Relaxed structures from a DFT study of Rh on Al's site in LaAlO3 (R-3c)

They can include metastable forms and reference structures, such as a clean host or a free molecule. Learned potentials proposed many of the starting structures, and made any amorphous part.

A periodic cell (Al39La40O120Rh), relaxed in r2SCAN:
200
Lattice="-2.6844 -4.6495 13.1107 8.0532 7.7492 8.7405 -13.4219 1.5498 4.3702" pbc="T T T"
Rh 0 0 0
La -5.374 0.001 3.282
O -2.878 -0.019 3.313
La 0.001 0 3.268
O -1.264 2.174 3.268
O 1.425 2.499 3.309
Al -2.687 1.549 4.371
Al -8.046 1.553 4.369
La -2.683 -1.549 5.468
O -6.794 0.634 5.469
O -1.423 0.638 5.463
O -9.477 0.917 5.456
O -4.113 0.936 5.473
O 1.261 0.913 5.462
O -7.888 3.1 5.467
La -5.367 3.101 5.463
O -2.517 3.106 5.454
La 0 3.096 5.465
O 2.855 3.094 5.475
Al -5.366 0.003 6.556
Al -0.001 0 6.553
Al -2.684 4.65 6.555
Al 2.682 4.646 6.555
O -1.259 -0.916 7.648
O -3.934 -0.626 7.634
O -0.16 1.549 7.648
O -10.904 1.555 7.642
La -2.684 1.551 7.642
O -9.317 3.738 7.644
O -3.947 3.727 7.636
O 1.418 3.736 7.645
O -6.619 -0.922 7.651
O -9.293 -0.619 7.654
O -5.537 1.549 7.654
La -8.048 1.557 7.651
O -6.632 4.017 7.653
O -1.265 4.011 7.651
O 4.102 4.016 7.654
La 5.342 6.193 7.652
Al -8.053 -1.55 8.741
Al -2.687 -1.546 8.738
Al -10.739 3.102 8.742
Al -5.365 3.1 8.739
Al -0.001 3.099 8.739
O -1.429 -2.463 9.838
O -4.136 -2.165 9.801
O -13.266 0.001 9.829
La -10.743 0 9.835
O -7.882 -0.002 9.839
La -5.371 0.006 9.83
O -2.523 0.002 9.834
La -0.002 0.01 9.828
O -9.474 2.179 9.827
O -4.103 2.183 9.827
O 1.264 2.189 9.831
O -6.79 2.47 9.839
O -1.419 2.462 9.834
La -8.059 4.643 9.832
O -5.184 4.643 9.823
La -2.675 4.646 9.829
O 0.158 4.649 9.831
La 2.676 4.64 9.834
O -1.427 6.835 9.839
O 1.248 7.117 9.826
O 3.909 6.818 9.853
O 6.52 7.161 9.888
Al -5.398 -3.081 10.903
Al -8.056 1.55 10.928
Al 2.684 1.55 10.925
Al -2.684 1.554 10.923
Al -5.371 6.165 10.902
Al 0.002 6.198 10.923
Al 5.337 6.182 10.949
O -3.963 -3.616 11.967
O -10.903 -1.555 12.025
O -0.166 -1.552 12.027
La -8.063 -1.546 12.015
O -5.564 -1.526 11.998
La -2.676 -1.524 12.018
O -9.318 0.627 12.014
O -3.949 0.641 12.016
O 1.421 0.631 12.009
O -11.996 0.915 12.011
O -6.636 0.931 12.028
O -1.263 0.915 12.019
La -10.741 3.099 12.017
O -8.238 3.092 12.024
La -5.367 3.09 12.018
O -2.846 3.101 12.014
La 0 3.099 12.021
O 2.516 3.092 12.025
O -6.638 5.241 11.993
O -1.259 5.284 12.016
O 4.109 5.258 12.021
O -3.947 5.564 12.027
O 1.425 5.56 12.014
O -5.627 7.671 11.972
La -2.665 7.73 12.02
O -0.155 7.747 12.02
Al -10.739 0.004 13.109
Al -5.376 0.005 13.108
Al 0.005 0.007 13.113
Al -8.057 4.643 13.108
Al -2.677 4.645 13.113
Al 2.686 4.646 13.112
O -7.898 -3.098 14.202
La -5.388 -3.08 14.201
O -2.426 -3.021 14.249
O -9.478 -0.911 14.207
O -4.106 -0.915 14.195
O -12.162 -0.608 14.2
O -6.794 -0.635 14.205
O -1.415 -0.592 14.228
O -5.206 1.548 14.207
La 2.688 1.55 14.204
O -10.57 1.557 14.196
La -8.053 1.551 14.199
La -2.686 1.559 14.204
O 0.184 1.558 14.197
O -6.79 3.734 14.202
O -1.417 3.718 14.193
O 3.943 3.733 14.21
O -9.474 4.019 14.212
O -4.104 4.009 14.205
O 1.265 4.022 14.207
O -7.887 6.201 14.194
La -5.377 6.173 14.203
O -2.489 6.175 14.223
La 0.01 6.195 14.206
O 2.85 6.204 14.196
O -4.089 8.265 14.254
Al -13.39 -1.533 15.272
Al -8.055 -1.548 15.298
Al -2.682 -1.515 15.319
Al -5.369 3.096 15.298
Al 0.003 3.1 15.294
Al -2.655 7.73 15.319
O -14.573 -2.512 16.333
O -9.301 -2.468 16.396
O -11.962 -2.168 16.369
O -6.626 -2.186 16.382
La -10.728 0.009 16.388
O -8.211 0 16.391
La -5.378 0.003 16.392
O -2.869 0.007 16.398
La 0.007 0.006 16.39
O -6.634 2.187 16.388
O -1.263 2.18 16.383
O -9.317 2.46 16.39
O -3.95 2.466 16.394
O 1.422 2.471 16.394
La -8.051 4.64 16.392
O -5.529 4.648 16.387
La -2.682 4.643 16.393
La 2.691 4.649 16.386
O 5.212 4.648 16.392
O -0.171 4.652 16.382
O -3.917 6.814 16.42
O -6.623 7.113 16.383
Al -8.052 1.55 17.482
Al -2.688 1.549 17.483
Al 2.686 1.547 17.479
Al -5.366 6.196 17.483
La -13.395 -1.544 18.569
O -12.155 0.633 18.568
O -6.787 0.639 18.57
O -1.421 0.632 18.568
O -9.471 0.914 18.576
O -4.106 0.923 18.585
O 1.264 0.911 18.577
O -7.893 3.1 18.573
La -5.369 3.099 18.579
O -2.515 3.1 18.567
La -0.005 3.093 18.571
O 2.851 3.094 18.579
O -4.119 5.276 18.587
O 1.241 5.268 18.567
O -6.795 5.565 18.572
O -1.434 5.572 18.57
Al -10.734 0.004 19.666
Al -8.053 4.65 19.668
Al -2.687 4.647 19.666
O -10.908 1.555 20.746
O -3.94 3.714 20.749
O -5.536 1.544 20.766
La -2.686 1.548 20.758
O -0.165 1.55 20.754
La -8.052 1.553 20.755
O -9.314 3.736 20.76
O 1.424 3.733 20.765
O -6.63 4.011 20.758
O -1.259 4.015 20.752
La -5.37 6.198 20.753
Al -5.365 3.101 21.85
Al -0.007 3.097 21.852
O -9.477 2.151 22.912
La -2.678 4.648 22.939
O -5.175 4.668 22.907
O -6.789 2.475 22.952
La -8.053 4.649 22.952

A periodic cell (Al39La40O120Rh, charge +2, atomic moments summing to 1.9 μB), relaxed in r2SCAN:
200
Lattice="-2.6844 -4.6495 13.1107 8.0532 7.7492 8.7405 -13.4219 1.5498 4.3702" pbc="T T T"
Rh 0 0 0
La -5.383 0 3.287
O -2.852 -0.014 3.282
O -1.261 2.171 3.252
O 1.415 2.482 3.295
La 0.006 0.003 3.353
Al -2.687 1.546 4.368
Al -8.053 1.552 4.37
O -2.52 3.101 5.449
La -2.691 -1.553 5.476
O -6.795 0.642 5.467
O -1.417 0.636 5.459
O -9.494 0.908 5.451
O -4.106 0.914 5.462
O 1.261 0.907 5.459
O -7.911 3.101 5.465
La -5.368 3.1 5.465
La -0.003 3.105 5.476
O 2.845 3.097 5.465
Al -10.7 -0.021 6.584
Al -5.367 0.001 6.556
Al 0 0 6.567
Al -2.684 4.65 6.555
Al 2.673 4.641 6.552
O -3.941 -0.639 7.643
O -5.525 1.548 7.649
O -0.158 1.548 7.65
O -10.91 1.555 7.629
La -2.686 1.552 7.643
O -9.323 3.741 7.638
O -3.949 3.731 7.634
O 1.413 3.741 7.642
O 4.097 4.003 7.65
La 5.286 6.165 7.613
O -6.627 -0.913 7.65
O -1.261 -0.916 7.656
O -9.301 -0.627 7.656
La -8.036 1.551 7.657
O -6.634 4.008 7.651
O -1.268 4.008 7.651
Al -8.053 -1.549 8.741
Al -2.686 -1.549 8.743
Al -10.739 3.104 8.743
Al -5.362 3.098 8.736
Al 0.001 3.1 8.739
O -4.118 -2.188 9.828
O -13.268 0.005 9.828
La -10.732 0 9.845
O -7.889 -0.002 9.839
La -5.374 0.009 9.824
O -2.528 -0.004 9.842
La 0.007 0.022 9.826
O -9.471 2.188 9.822
O -4.097 2.188 9.823
O 1.273 2.197 9.828
O -6.783 2.459 9.837
O -1.412 2.455 9.835
La -8.058 4.638 9.825
O -5.19 4.64 9.823
La -2.67 4.636 9.819
O 0.154 4.649 9.832
La 2.67 4.637 9.835
O -1.419 6.845 9.84
O 3.957 6.837 9.836
O 1.269 7.104 9.829
O -1.429 -2.473 9.855
O 6.61 7.181 9.866
Al -5.406 -3.079 10.897
Al 2.685 1.55 10.926
Al -8.054 1.55 10.927
Al -2.683 1.564 10.919
Al -5.366 6.157 10.895
Al 0.014 6.192 10.92
Al 5.33 6.174 10.958
O -3.931 -3.627 12.016
O -10.893 -1.552 12.023
O -0.178 -1.578 12.039
La -13.415 -1.546 12.005
La -8.067 -1.538 12.011
O -5.541 -1.54 12.005
La -2.679 -1.459 12
O -9.321 0.64 12.012
O 1.408 0.626 12.004
O -3.957 0.657 12.016
O -12 0.911 12.015
O -6.639 0.917 12.029
O -1.275 0.899 12.023
La -10.735 3.101 12.018
O -8.216 3.099 12.02
La -5.366 3.083 12.012
O -2.838 3.108 12.01
La 0 3.097 12.021
O 2.519 3.088 12.027
O -6.632 5.28 12.003
O -1.271 5.306 12.015
O 4.102 5.264 12.018
O -3.958 5.572 12.032
O 1.42 5.55 12.017
O -5.621 7.734 11.981
La -2.613 7.687 11.998
O -0.142 7.747 12.016
Al -10.736 0.008 13.11
Al -5.375 0.006 13.111
Al 0 0.002 13.115
Al -8.053 4.647 13.107
Al -2.678 4.644 13.111
Al 2.683 4.641 13.112
La -10.724 -3.099 14.194
O -7.911 -3.098 14.205
O -2.432 -3.084 14.241
La -5.441 -3.038 14.224
O -9.473 -0.901 14.205
O -4.095 -0.922 14.189
O -6.782 -0.656 14.207
O -12.154 -0.615 14.203
O -1.421 -0.63 14.219
O -5.215 1.542 14.212
La 2.681 1.549 14.202
O -10.571 1.562 14.195
La -8.052 1.553 14.201
La -2.687 1.566 14.21
O 0.163 1.551 14.202
O -1.414 3.733 14.193
O 3.948 3.739 14.206
O -6.778 3.751 14.199
O -9.461 4.023 14.218
O -4.096 3.993 14.206
O 1.268 4.01 14.21
La -5.374 6.108 14.221
O -7.875 6.228 14.183
O -2.512 6.189 14.216
La 0.015 6.187 14.211
O 2.84 6.201 14.198
O -4.122 8.277 14.205
Al -13.383 -1.524 15.264
Al -8.067 -1.543 15.302
Al -2.687 -1.507 15.326
Al -5.369 3.086 15.302
Al 0.001 3.1 15.295
O -14.663 -2.532 16.356
O -9.322 -2.455 16.392
O -12.01 -2.188 16.386
O -6.635 -2.196 16.381
La -10.724 0.013 16.386
O -8.207 0.001 16.39
La -5.383 0.012 16.402
O -2.863 0.009 16.399
La 0.005 0.012 16.398
O -6.64 2.195 16.387
O -1.27 2.191 16.385
O -9.326 2.453 16.394
O -3.956 2.462 16.398
O 1.418 2.462 16.399
La -8.058 4.627 16.396
La -2.679 4.642 16.398
O 5.215 4.645 16.394
O -5.524 4.654 16.38
O -0.163 4.652 16.383
La 2.679 4.651 16.377
O -3.935 6.838 16.394
O -6.624 7.123 16.367
Al -8.054 1.55 17.483
Al 2.686 1.546 17.479
Al -2.69 1.552 17.485
Al -5.367 6.199 17.479
La -13.34 -1.516 18.609
O -12.15 0.647 18.572
O -6.785 0.642 18.571
O -1.419 0.642 18.571
O -9.466 0.909 18.579
O -4.104 0.918 18.588
O 1.27 0.909 18.583
O -7.896 3.101 18.572
La -5.366 3.098 18.579
O -2.527 3.102 18.572
La -0.017 3.1 18.564
O 2.856 3.095 18.593
O -4.112 5.29 18.579
O 1.249 5.277 18.565
O -6.792 5.566 18.565
O -1.426 5.564 18.572
Al -10.726 0.009 19.67
Al -8.053 4.65 19.654
Al -2.685 4.649 19.666
La -8.051 1.546 20.746
O -5.534 1.548 20.773
O -0.142 1.549 20.756
O -10.898 1.553 20.756
La -2.684 1.55 20.756
O -9.315 3.743 20.762
O -3.947 3.735 20.759
O 1.44 3.742 20.77
O -6.636 4.013 20.763
O -1.258 4.008 20.755
Al -5.366 3.103 21.853
Al 0 3.098 21.852
O -9.469 2.168 22.928
La -8.059 4.647 22.868
O -5.202 4.663 22.94
O -6.792 2.479 22.969

A periodic cell (Al39La40O120Rh, charge +4), relaxed in r2SCAN:
200
Lattice="-2.6844 -4.6495 13.1107 8.0532 7.7492 8.7405 -13.4219 1.5498 4.3702" pbc="T T T"
Rh 0 0 -0.001
La -5.383 -0.002 3.291
O -2.847 -0.016 3.292
O -1.264 2.175 3.254
O 1.411 2.467 3.282
La -0.004 0.001 3.364
Al -2.69 1.547 4.373
Al -8.051 1.552 4.369
O -9.494 0.902 5.449
O -2.527 3.103 5.448
La -2.697 -1.552 5.479
O -6.794 0.65 5.468
O -1.415 0.642 5.462
O -4.104 0.911 5.467
O 1.263 0.902 5.456
O -7.924 3.102 5.463
La -5.37 3.103 5.468
La -0.004 3.106 5.477
O 2.831 3.099 5.458
Al 2.671 4.641 6.549
Al -10.698 -0.023 6.587
Al -5.37 0.001 6.558
Al 0.001 0 6.567
Al -2.684 4.65 6.555
O -3.946 -0.646 7.647
O -5.518 1.548 7.649
O -10.909 1.552 7.624
La -2.688 1.553 7.644
O -9.328 3.747 7.637
O -3.953 3.739 7.634
O 1.408 3.749 7.641
O -6.638 4 7.65
O 4.091 3.992 7.647
La 5.279 6.158 7.623
O -6.632 -0.905 7.651
O -1.263 -0.908 7.658
O -9.306 -0.635 7.654
La -8.035 1.548 7.659
O -0.147 1.548 7.65
O -1.272 4.001 7.65
Al -8.053 -1.55 8.74
Al -2.686 -1.546 8.743
Al -10.74 3.103 8.739
Al -5.364 3.097 8.736
Al 0 3.101 8.739
O -4.109 -2.195 9.833
O -13.277 0.006 9.825
La -10.729 -0.005 9.845
O -7.901 -0.003 9.837
La -5.376 0.011 9.82
O -2.536 -0.004 9.844
La 0.011 0.024 9.826
O -9.472 2.192 9.82
O -4.095 2.194 9.824
O 1.276 2.206 9.829
O -1.409 2.448 9.834
O -6.781 2.453 9.838
La -8.058 4.634 9.824
O -5.2 4.64 9.822
La -2.67 4.638 9.816
O 0.141 4.649 9.833
La 2.665 4.634 9.839
O 3.954 6.842 9.839
O -1.415 6.854 9.84
O 1.272 7.095 9.828
O -1.423 -2.466 9.854
O 6.587 7.173 9.868
Al -5.409 -3.077 10.894
Al -8.053 1.548 10.925
Al -2.685 1.567 10.919
Al 2.685 1.55 10.925
Al -5.367 6.153 10.892
Al 0.014 6.193 10.92
Al 5.327 6.174 10.959
O -3.925 -3.668 12.004
O -10.883 -1.554 12.023
O -5.518 -1.55 12.011
O -0.164 -1.571 12.036
La -13.41 -1.546 12.004
La -8.07 -1.54 12.009
La -2.671 -1.449 11.996
O -9.324 0.647 12.011
O 1.405 0.637 12.004
O -3.959 0.664 12.018
O -12.003 0.904 12.011
O -6.64 0.902 12.027
O -1.281 0.893 12.023
La -10.736 3.099 12.019
O -8.207 3.096 12.02
La -5.369 3.078 12.007
O -2.832 3.114 12.007
La 0 3.101 12.021
O 2.529 3.088 12.029
O -6.637 5.287 12.005
O -1.277 5.317 12.017
O 4.095 5.272 12.021
O 1.414 5.543 12.018
O -3.968 5.577 12.034
O -5.609 7.731 12.001
La -2.605 7.693 11.985
O -0.132 7.749 12.015
Al -10.735 0.007 13.108
Al -5.371 0.001 13.111
Al 0.003 0.007 13.114
Al -8.056 4.644 13.107
Al -2.682 4.649 13.11
Al 2.682 4.643 13.113
La -10.723 -3.098 14.19
O -7.921 -3.099 14.206
O -2.444 -3.081 14.221
La -5.449 -3.044 14.237
O -9.467 -0.893 14.204
O -4.085 -0.927 14.188
O -6.775 -0.667 14.204
O -12.148 -0.621 14.201
O -1.417 -0.636 14.216
La -8.052 1.55 14.199
O -5.22 1.537 14.214
O -10.582 1.562 14.193
La -2.683 1.573 14.212
O 0.155 1.554 14.201
La 2.682 1.552 14.202
O -1.413 3.748 14.194
O 3.949 3.747 14.211
O -6.772 3.757 14.198
O -9.458 4.013 14.217
O -4.094 3.986 14.203
O 1.271 4.003 14.21
La -5.382 6.099 14.228
O -7.889 6.221 14.186
O -2.535 6.2 14.211
La 0.015 6.189 14.213
O 2.829 6.204 14.199
O -4.128 8.319 14.218
Al -13.38 -1.523 15.263
Al -8.066 -1.543 15.301
Al -2.686 -1.503 15.329
Al -5.368 3.083 15.303
Al 0 3.103 15.296
O -14.64 -2.522 16.354
O -9.325 -2.445 16.393
O -12.007 -2.193 16.382
O -6.637 -2.203 16.381
La -10.719 0.016 16.383
O -8.194 0.002 16.388
La -5.383 0.014 16.406
O -2.853 0.01 16.399
La 0.005 0.012 16.395
O -6.644 2.203 16.388
O -1.272 2.197 16.383
O -9.329 2.444 16.392
O -3.958 2.457 16.397
O 1.418 2.458 16.401
La -8.064 4.627 16.396
La -2.677 4.64 16.402
O 5.225 4.645 16.398
O -5.517 4.654 16.378
O -0.153 4.652 16.384
La 2.675 4.654 16.376
O -3.945 6.845 16.388
O -6.63 7.116 16.368
Al -8.054 1.549 17.482
Al 2.687 1.547 17.482
Al -2.689 1.553 17.485
Al -5.368 6.197 17.48
La -13.331 -1.508 18.597
O -1.415 0.65 18.57
O -12.144 0.659 18.574
O -6.78 0.65 18.571
O -9.461 0.901 18.58
O -4.1 0.911 18.587
O 1.274 0.903 18.583
O -7.906 3.102 18.571
La -5.365 3.097 18.577
O -2.535 3.102 18.571
La -0.018 3.101 18.561
O 2.857 3.098 18.597
O -4.108 5.296 18.576
O 1.252 5.285 18.567
O -6.79 5.559 18.565
O -1.421 5.555 18.57
Al -10.725 0.009 19.672
Al -2.684 4.649 19.664
Al -8.055 4.65 19.654
La -8.049 1.545 20.744
O -5.525 1.548 20.773
La -2.682 1.546 20.753
O -0.128 1.548 20.758
O -10.884 1.551 20.763
O -9.316 3.749 20.766
O -3.949 3.739 20.755
O 1.441 3.748 20.772
O -6.638 4.009 20.76
O -1.259 4 20.753
Al -5.363 3.103 21.849
Al -0.002 3.098 21.852
O -9.465 2.182 22.94
La -8.049 4.65 22.858
O -5.207 4.666 22.93
O -6.789 2.475 22.968

A periodic cell (Al39La40O120Rh, charge -1, atomic moments summing to 1 μB), relaxed in r2SCAN:
200
Lattice="-2.6844 -4.6495 13.1107 8.0532 7.7492 8.7405 -13.4219 1.5498 4.3702" pbc="T T T"
Rh 0 0 0
La -0.01 0.019 3.221
La -5.373 0.007 3.28
O -2.906 -0.02 3.333
O -1.287 2.188 3.267
O 1.413 2.561 3.4
Al -8.048 1.552 4.37
Al -2.689 1.554 4.378
O -6.773 0.636 5.448
La -2.671 -1.545 5.466
O -1.409 0.644 5.453
O -9.451 0.911 5.478
O -4.098 0.95 5.504
O 1.279 0.906 5.485
O -7.868 3.097 5.471
La -5.367 3.104 5.465
O -2.503 3.113 5.457
La 0.004 3.094 5.472
O 2.886 3.08 5.512
Al -5.364 0.004 6.557
Al -0.001 -0.002 6.55
Al -2.683 4.649 6.556
Al 2.69 4.646 6.561
O -6.632 -0.925 7.631
O -1.275 -0.906 7.635
La -2.682 1.55 7.648
O -10.934 1.577 7.629
La -8.055 1.562 7.648
O -0.167 1.55 7.65
O -9.333 3.745 7.634
O -3.961 3.719 7.614
O 1.405 3.741 7.637
O -9.309 -0.603 7.683
O -3.947 -0.621 7.654
O -5.56 1.549 7.656
O -6.649 4.024 7.672
O -1.278 4.01 7.669
O 4.089 4.025 7.685
La 5.372 6.197 7.656
Al -2.685 -1.551 8.745
Al -8.053 -1.549 8.741
Al -5.364 3.093 8.736
Al 0.001 3.099 8.742
Al -10.743 3.111 8.75
O -1.409 -2.46 9.812
O -4.128 -2.166 9.808
O -13.258 -0.003 9.837
La -10.754 0.001 9.834
O -7.854 -0.011 9.845
La -5.363 0.003 9.834
O -2.508 -0.003 9.841
La -0.008 0.007 9.836
O -9.462 2.161 9.798
O -4.088 2.17 9.808
O 1.276 2.189 9.818
O -1.405 2.457 9.846
La -8.063 4.633 9.831
O -5.145 4.619 9.812
La -2.664 4.644 9.832
O 0.17 4.648 9.835
La 2.681 4.646 9.831
O -1.409 6.83 9.817
O 3.916 6.814 9.838
O 1.26 7.115 9.84
O -6.779 2.47 9.861
O 6.52 7.161 9.948
Al -5.4 -3.079 10.901
Al -8.061 1.542 10.927
Al -2.68 1.546 10.927
Al 2.685 1.55 10.926
Al -5.379 6.116 10.87
Al 0 6.201 10.926
Al 5.335 6.182 10.953
O -6.664 5.157 11.941
O -5.699 7.541 11.892
O -4.017 -3.58 11.999
O -10.93 -1.564 12.033
La -8.067 -1.553 12.019
O -5.593 -1.506 11.984
O -0.194 -1.547 12.037
O -9.336 0.609 11.991
O -3.96 0.642 12.006
O 1.413 0.622 11.986
O -12.014 0.909 12.031
O -1.263 0.926 12.033
La -10.753 3.095 12.019
O -8.287 3.069 12.034
La -5.362 3.08 12.021
O -2.849 3.097 12.009
La 0.002 3.1 12.022
O 2.501 3.091 12.032
O 4.096 5.25 11.996
O -1.266 5.282 12.003
O -3.948 5.546 12.036
O 1.417 5.565 12.029
La -2.693 7.736 12.026
O -0.17 7.75 12.017
La -2.683 -1.553 12.058
O -6.656 0.941 12.053
Al -10.742 0 13.109
Al -5.38 0.01 13.11
Al 0.009 0.019 13.119
Al -8.061 4.631 13.103
Al -2.672 4.641 13.112
Al 2.689 4.65 13.113
O -7.882 -3.1 14.205
La -5.36 -3.087 14.195
O -9.469 -0.915 14.193
O -4.104 -0.895 14.186
O -12.148 -0.6 14.226
O -6.787 -0.632 14.219
La -8.055 1.549 14.2
O -10.554 1.559 14.191
O -5.203 1.553 14.213
La -2.69 1.571 14.201
O 0.236 1.581 14.189
La 2.7 1.554 14.203
O -6.789 3.724 14.188
O -1.396 3.709 14.169
O 3.962 3.741 14.191
O -9.465 4.027 14.236
O -4.092 4.008 14.216
O 1.284 4.042 14.232
O -7.858 6.197 14.185
La -5.37 6.203 14.164
O -2.459 6.155 14.238
La 0.015 6.204 14.203
O 2.878 6.213 14.19
O -4.036 8.23 14.223
O -2.354 -2.89 14.329
O -1.388 -0.508 14.281
Al -8.053 -1.551 15.296
Al -13.388 -1.533 15.27
Al -5.372 3.105 15.296
Al 0.009 3.108 15.295
Al -2.653 7.728 15.32
Al -2.673 -1.466 15.352
O -14.572 -2.511 16.274
O -9.313 -2.466 16.381
O -11.968 -2.164 16.383
O -6.644 -2.181 16.405
La -10.732 0.004 16.392
O -8.222 0.002 16.387
La -5.388 0.005 16.389
O -2.907 0.031 16.41
La 0.012 0.017 16.39
O -6.647 2.193 16.377
O -1.273 2.18 16.361
O -9.329 2.462 16.404
O -3.965 2.479 16.414
O 1.409 2.489 16.425
La -8.044 4.644 16.386
La -2.689 4.646 16.388
La 2.701 4.649 16.387
O -5.544 4.653 16.382
O -0.198 4.661 16.377
O 5.206 4.653 16.386
O -3.925 6.816 16.414
O -6.644 7.11 16.41
Al 2.691 1.539 17.472
Al -8.053 1.551 17.479
Al -2.688 1.557 17.486
Al -5.367 6.201 17.478
O -12.142 0.624 18.537
O -1.403 0.626 18.55
O 1.256 5.253 18.538
La -13.424 -1.548 18.565
O -6.774 0.64 18.553
O -9.457 0.909 18.585
O -4.091 0.931 18.608
O 1.281 0.905 18.588
O -7.886 3.1 18.573
La -5.369 3.1 18.576
O -2.492 3.101 18.566
La 0.002 3.087 18.573
O 2.881 3.073 18.593
O -4.105 5.271 18.568
O -6.778 5.556 18.588
O -1.42 5.575 18.591
Al -10.742 0.004 19.66
Al -2.688 4.645 19.666
Al -8.052 4.652 19.672
O -10.939 1.57 20.71
O -9.331 3.744 20.737
O -3.954 3.7 20.719
O 1.399 3.739 20.744
O -5.549 1.537 20.765
La -2.685 1.546 20.757
La -8.057 1.555 20.751
O -0.184 1.553 20.751
O -6.644 4.005 20.77
O -1.279 4.014 20.774
La -5.383 6.194 20.756
Al -5.363 3.096 21.844
Al -0.004 3.098 21.852
O -9.466 2.088 22.822
La -2.679 4.643 22.941
O -5.147 4.669 22.889
O -6.765 2.461 22.955
La -8.044 4.632 23
